With MACE-MPA-0 (machine-learned potential), we obtain for coesite (SiO2) in C2/c, #15 (remark: without LO-TO splitting) a highest Γ-point phonon frequency of 1176 cm⁻¹. When SiO2 (rutile (stishovite), P42/mnm) is measured, the highest zone-centre phonon is 967 cm⁻¹ (Raman scattering).
Calculations on InAlSb2 in P3m1, #156 with DFT (PBEsol) yield a transverse wave speed cT in a polycrystalline solid of 2.185 km s⁻¹ and a Debye temperature (elastic) of 228.8 K.
With DFT (PBEsol), we obtain for Ga2Al2PSb3 in Pm, #6 a Debye temperature (elastic) of 289.0 K.
Calculations on GaAl2As3 in P3m1, #156 with PBE+D3(BJ) yield a cell volume per atom of 22.9 Å3/atom.
Calculations on MnPtNi2 in Pmmm, #47 with WC yield a DOS near EF (about ±0.2 eV) of 1.219 states/eV per atom, a mean Fermi velocity ⟨vF⟩ of 2.287 10⁵ m/s, a degree of spin polarisation around EF of -19.52 % and a maximum local spin moment of 3.440 μ_B.
Calculations on alpha-MnTe in P63/mmc, #194 (+0.8% biaxial strain in the (0001) plane) with SCAN yield a net magnetic moment μ of 0.00 μB per atom.
With DFT (PBEsol), we obtain for Ti2W3CN4 in P3m1, #156 (-1.5% biaxial strain in the (0001) plane) a cell volume per atom of 9.7 Å3/atom.
With MACE-MPA-0 (machine-learned potential), we obtain for 6H-ZnS (started as P63mc (form 1)) an elastic stiffness c44 of 26.36 GPa.
Calculations on SnGeN2 in Ima2, #46 (-3% biaxial strain in the (010) plane) with DFT (PBE) yield a longest center-to-vertex distance in the N coordination polyhedron of 1.898 Å and a strain perpendicular to the (010) plane of 1.882 %.
With HSE06@PBE, we obtain for a sheet of Mg2H2O3 (+0.75% biaxial strain in its plane) a theoretical energy band gap of 4.25 eV.
With DFT (LDA), we obtain for In2SbBi in P4mm, #99 an E_form of 0.00 eV per atom.
With DFT (PBEsol), we obtain for MnFePtPd in Cmmm, #65 (-1% biaxial strain in the (001) plane) a net magnetic moment μ of 1.78 μB per atom.